Computed values

[HSE06] thortveitite-type indium disilicate, Br_O defect (site 3 of 3), 1 out of 28 (remark: doubtful: the cell isn't fully relaxed): calculated widest gap near the Fermi level = 4.075 eV, calculated gap between filled and empty levels = 0.000 eV
[r2SCAN] silver aluminum disulfide (space group P3m1, trigonal): calculated widest gap near the Fermi level = 2.343 eV, calculated gap between filled and empty levels = 2.343 eV; vs expt.: AgAlS2 (I-42d): band gap 3.13 eV (single crystal, room-temperature gap)
[HSE06] La2 O1 Se2 (space group Ibam, orthorhombic), S_Se defect, 1 out of 12: calculated widest gap near the Fermi level = 1.473 eV, calculated gap between filled and empty levels = 1.473 eV
[HSE06] HfSn3O8 (space group P2): calculated widest gap near the Fermi level = 4.101 eV, calculated gap between filled and empty levels = 4.101 eV
[HSEsol] Al1 La3 Mn1 S7 (space group P6_3, hexagonal), Y_La defect, 1 out of 6 (remark: not the ground state): calculated widest gap near the Fermi level = 2.594 eV, calculated gap between filled and empty levels = 2.594 eV, net spin moment of the cell = 10 μB, largest spin moment on one atom = 4.480 μB
[HSE06] B1 Na1 O4 Ti1 (space group I-4, tetragonal), In_B defect, 1 out of 5: calculated widest gap near the Fermi level = 5.519 eV, calculated gap between filled and empty levels = 5.519 eV
[B3PW91] CsSnF2Br (space group Cm), neutral Sn vacancy, 35-atom cell: calculated widest gap near the Fermi level = 3.973 eV, calculated gap between filled and empty levels = 3.973 eV
[HSE06+D3(BJ)] γ-gallium(II) selenide, Cr_Se defect (site 1 of 2), 1 out of 14: calculated widest gap near the Fermi level = 0.515 eV, calculated gap between filled and empty levels = 0.000 eV, net spin moment of the cell = 4 μB, largest spin moment on one atom = 3.992 μB; vs expt.: undoped GaSe (R3m): band gap 2.0 eV